First-principles data

| formula | symmetry | measured | functional | remark | result |
|---|---|---|---|---|---|
| monoclinic Nb1 S4 Ta1 | Pm | - | r²SCAN+D4 | - | largest atomic moment 0.47 μB; magnetisation 0.00 T; lead of parallel spins over the best other order -33 meV per magnetic atom |
| orthorhombic Mn2 O5 Sc1 | Cmcm | - | DFT-r2SCAN | - | largest atomic moment 2.90 μB; magnetisation 0.00 T; size of the spin polarisation at Fermi level 0.00 %; lead of parallel spins over the best other order -39 meV per magnetic atom |
| rhombohedral Nb6 Pd7 | R-3m | - | DFT-r2SCAN | the magnetic order is undecided | largest atomic moment 0.75 μB; magnetisation 0.12 T; size of the spin polarisation at Fermi level 13 %; lead of parallel spins over the best other order 2 meV per magnetic atom |
| rhombohedral B6 Co12 Y1 | R-3m | ordered moment = 0.44 μB (for Co, mean over Co sites), saturation moment per atom = 0.2837 μB (magnetization) | DFT-r2SCAN | - | largest atomic moment 1.35 μB; magnetisation 0.60 T; size of the spin polarisation at Fermi level 29 %; lead of parallel spins over the best other order 5 meV per magnetic atom |
| Heusler Pd2MnAl | Fm-3m | Pd2MnAl (phase not stated): ordered moment = 4.4 μB (for Mn, disordered, neutron diffraction) | DFT-r2SCAN | the magnetic order is undecided | largest atomic moment 4.08 μB; magnetisation 0.88 T; size of the spin polarisation at Fermi level 19 %; lead of parallel spins over the best other order 0.0 meV per magnetic atom |
| tetragonal platinum manganese | P4/mmm | ordered moment = 4.3 μB (for Mn, atomically ordered) | DFT-r2SCAN | - | largest atomic moment 4.04 μB; magnetisation 0.00 T; size of the spin polarisation at Fermi level 0.00 %; lead of parallel spins over the best other order -185 meV per magnetic atom |
| KNiSbO4 | Cm | - | r²SCAN+U | - | largest atomic moment 1.68 μB; magnetisation 0.00 T; lead of parallel spins over the best other order -5 meV per magnetic atom |
| orthorhombic N4 Ni7 Sr3 | Immm | - | DFT-r2SCAN | - | largest atomic moment 0.53 μB; magnetisation 0.00 T; size of the spin polarisation at Fermi level 0.00 %; lead of parallel spins over the best other order -9 meV per magnetic atom |
| orthorhombic Tc4 Ti3 U1 | Pmmm | - | DFT-r2SCAN | - | largest atomic moment 0.66 μB; magnetisation 0.00 T; size of the spin polarisation at Fermi level 0.00 %; lead of parallel spins over the best other order -4 meV per magnetic atom |
| tetragonal B2 Ir5 Sc2 V1 | P4/mbm | - | DFT-r2SCAN | - | largest atomic moment 1.17 μB; magnetisation 0.00 T; size of the spin polarisation at Fermi level 0.00 %; lead of parallel spins over the best other order -9 meV per magnetic atom |
| triclinic Cd15 Hg16 O16 Se16 Tc1 | P1 | - | DFT-r2SCAN | the magnetic order is undecided | largest atomic moment 1.99 μB; magnetisation 0.03 T; size of the spin polarisation at Fermi level 1 %; lead of parallel spins over the best other order 2 meV per magnetic atom |
| tetragonal Ga2 Mn5 Sn1 | I4/mmm | - | DFT-r2SCAN | the magnetic order is undecided | largest atomic moment 4.02 μB; magnetisation 0.00 T; size of the spin polarisation at Fermi level 0.00 %; lead of parallel spins over the best other order -70 meV per magnetic atom |
| orthorhombic Co2 Lu2 Mn1 | Immm | - | DFT-r2SCAN | - | largest atomic moment 3.55 μB; magnetisation 0.00 T; size of the spin polarisation at Fermi level 0.00 %; lead of parallel spins over the best other order -23 meV per magnetic atom |
| monoclinic Ge7 Mn1 O32 Zr8 | C2 | - | DFT-HSE06 | the magnetic order is undecided | largest atomic moment 2.48 μB; magnetisation 0.07 T |
| tetragonal Te2 V3 | I4/mmm | - | DFT-r2SCAN | the magnetic order is undecided | largest atomic moment 1.77 μB; magnetisation 0.18 T; size of the spin polarisation at Fermi level 42 %; lead of parallel spins over the best other order -40 meV per magnetic atom |
| orthorhombic Mn4 Si4 Zr3 | Immm | - | DFT-r2SCAN | - | largest atomic moment 2.99 μB; magnetisation 0.00 T; size of the spin polarisation at Fermi level 0.00 %; lead of parallel spins over the best other order -69 meV per magnetic atom |